Calculated properties

monoclinic La6Ni3Zn in #11
functional: r2SCAN meta-GGA
volume: 28.2 Å³ per atom

orthorhombic Rh2Be7 in #63
functional: r2SCAN meta-GGA
volume: 8.9 Å³ per atom

monoclinic K3Er2BiTe6 in #12
functional: r2SCAN+rVV10
volume: 35.0 Å³ per atom

HfTiCoCu in F-43m
functional: r2SCAN meta-GGA
volume: 15.2 Å³ per atom

rhombohedral Gd3BiRh4O14 in #166
functional: r2SCAN meta-GGA
volume: 12.1 Å³ per atom

monoclinic Ca2PdSi in #11
functional: r2SCAN meta-GGA
volume: 24.7 Å³ per atom

CaAg2Ge2 in P4/nmm
functional: r2SCAN meta-GGA
volume: 20.7 Å³ per atom
measured: CaAg2Ge2 (I4/mmm): volume 20.49 Å³/atom (diffraction)

orthorhombic Dy6Ni2Sn in #71
functional: r2SCAN meta-GGA
volume: 25.2 Å³ per atom